DFT results

According to MACE-MPA-0 (machine-learned potential), Ta₄AlSn in I422, no. 97 has a bulk modulus of 232 GPa. In experiments on AgCNS (Pnnm), a = 7.043, b = 11.219, c = 4.083 Å (diffraction, on the paper's own axes). In experiments on unstrained AgCNS (C2/c), the density is 4 g/cm³. According to r2SCAN, orthorhombic AgCNS in Pnnm, no. 58 ((001) in-plane biaxial strain of +3%) has a unit-cell edge length a of 7.148 Å, a cell parameter along the b axis of 11.59 Å, a unit-cell parameter c of 3.950 Å, a crystallographic density Dx of 3.369 g cm⁻³, an average nearest-neighbor distance of 1.541 Å and a shortest bond length from S to its first coordination sphere of 1.647 Å. According to AM05, SrZrO3 in Pnma (+2% biaxial strain in the (100) plane) has a calculated band gap of 3.54 eV. At the PET-OMat-S (machine-learned potential) level, AlW₄ in I4/m, no. 87 shows a Voigt–Reuss–Hill shear modulus of 109.4 GPa, a Hill-averaged Young's modulus of 286.4 GPa, an elastic modulus C11 of 377.2 GPa, an elastic modulus C12 of 164.9 GPa, an elastic modulus C13 of 193.8 GPa and an elastic modulus C33 of 392.6 GPa. At the r2SCAN+SOC level, Cs₂InBr₅ in P4/mmm, no. 123 shows an E_f of -1.70 eV per atom. According to rev-vdW-DF2, AsTe₂ in C2/m, no. 12 (ε_[100] = -2%, uniaxial) has a unit-cell edge length a of 17.17 Å, a cell parameter along the b axis of 4.167 Å, a unit-cell parameter c of 12.87 Å, a crystallographic density Dx of 5.971 g cm⁻³, an average nearest-neighbor distance of 2.714 Å and a shortest bond length from Te to its first coordination sphere of 2.666 Å. At the vdW-DF3-opt1 level, Mg₄Pb₃S₆Se in R3m, no. 160 shows an average volume per atom of 27.4 Å³/atom. According to PBEsol+SOC, InBi₂ in P6/mmm, no. 191 (remark: doubtful) has a mean Fermi speed of 9.140 10⁵ m/s.